Calculated properties

DFT-r2SCAN predicts that Cu3Au-type VPt3 has a heat of formation of -0.53 eV atom⁻¹. In the lab, VPt3 (I4/mmm) shows a formation enthalpy of -110 kJ/mol, or -0.284 eV/atom (direct synthesis calorimetry at 1473 K).
DFT-r2SCAN gives Ni9SiSb2 [R-3m] a computed bandgap of 0.00 eV.
DFT-r2SCAN gives the vanadium iron aluminum boride VFe2AlB4 [Pmmm, no. 47] an incompressibility of 242 GPa.
DFT-r2SCAN predicts that the thallium zinc tin telluride Tl2ZnSnTe4 [I-42m, no. 121] has an incompressibility of 24 GPa.
r2SCAN, from the Fermi surface predicts that ZrRuSi [P-62m] has a direction-averaged plasma frequency of 4.06 eV.
r2SCAN with the gap of HSE06, with independent particles predicts that the tantalum ruthenium antimonide TaRuSb [F-43m, no. 216] has a largest principal static electronic refractive index n(0) of 4.02 and a single-oscillator energy E_0 of 4.0 eV.
DFT-r2SCAN gives the cesium telluride Cs5Te3 [I4/m, no. 87] a heat of formation of -1.21 eV atom⁻¹.
DFT-r2SCAN predicts that chalcopyrite AgAlTe2 has a ρ of 5.27 g/cm^3, a decomposition energy (negative if stable) of -49 meV/atom and a cohesive energy of the solid of 3.19 eV atom⁻¹.
r2SCAN+rVV10 predicts that the yttrium scandium oxide Y3ScO6 [R3, no. 146] has an incompressibility of 157 GPa.
r2SCAN+rVV10 predicts that the (103) surface of NaPb4S5 [Immm] has a surface energy of 0.45 J m⁻².
r2SCAN+rVV10 predicts that Rb2Rh3Te6 [C2/m] has a heat of formation of -0.63 eV atom⁻¹.
DFT-r2SCAN gives the palladium telluride Pd5Te7 [C2/m, no. 12] a computed bandgap of 0.00 eV.